Task: estimate the BEEF-vdW result for Mg2AgAlSe4 in I-42m (+1.6% biaxial strain in the (001) plane).
Answer: mean atomic volume 26.7 Å^3/atom

Q: What does ωB97X give for GaAl₂N₃ in I4/mmm, no. 139 (-2.4% biaxial strain in the (001) plane)?
A: The calculated lowest direct bandgap is 10.25 eV.
Measurements on GaAl2N3 (alloy, P63mc) find a band gap of 4.87 eV (film, optical transmittance and reflectance).

Q: What does N12 give for LiAgGa₂Se₄ in I4̄, no. 82?
A: The hole eff. mass (directional harmonic avg.) is 0.413 mₑ, the G_Hill is 19.10 GPa, the modulus of elasticity (Hill average) is 50.24 GPa, the highest zone-center phonon frequency of the computed cell is 315.3 cm⁻¹, the enthalpy of mixing ΔH_mix from the I4̄2d end members AgGaSe₂ and LiGaSe₂ is -1.824 meV/atom and the isotropic Poisson ratio (VRH) is 0.316.

Q: What does PBEsol give for Al₄PAs₂Sb in R3m, no. 160 (remark: doubtful)?
A: The static εr is 11.9.

Task: estimate the LDA result for In₂AlPSb₂ in I4̄m2, no. 119.
Answer: E_f -0.13 eV atom⁻¹

Task: estimate the MACE-MPA-0+D3(BJ) (machine-learned potential) result for SiSbTe3 in R-3.
Answer: G_Hill 12.51 GPa, modulus of elasticity (Hill average) 31.36 GPa, elastic stiffness constant C11 49.50 GPa, elastic stiffness constant C12 15.92 GPa, elastic stiffness constant C13 9.35 GPa and elastic stiffness constant C33 30.26 GPa

Q: What does PBEsol give for GaAlBAs₃ in Imm2, no. 44?
A: The K0 is 86 GPa.

Q: What does r²SCAN give for Sc₄RuIr₃ in I4/mmm, no. 139?
A: The 300 K lattice-scattering resistivity in the basal plane is 3.256 μΩ-cm, the 300 K lattice-scattering resistivity along c is 3.122 μΩ-cm, the electron-phonon coupling constant λ is 0.087 and the average distance an electron travels between collisions at room temperature is 48.02 nm.

Task: estimate the evGW0@r2SCAN result for Ba3SSe2 in P-3m1 (on the lattice of Pb3SSe2).
Answer: calculated bandgap 2.81 eV

Task: estimate the PBEsol result for Y₂CoZnC in P4/mmm, no. 123.
Answer: mean atomic volume 17.4 Å^3/atom

Task: estimate the r²SCAN result for In₃AlSb₂As₂ in R3m, no. 160 (+1.2% biaxial strain in the (0001) plane).
Answer: calculated bandgap 0.00 eV

Q: What does HSE06 give for Rh₂PtCoAl₄ in R3̄m, no. 166?
A: The polycrystalline transverse sound velocity is 3.376 km s⁻¹ and the elastic-constant Debye temperature TD is 473.5 K.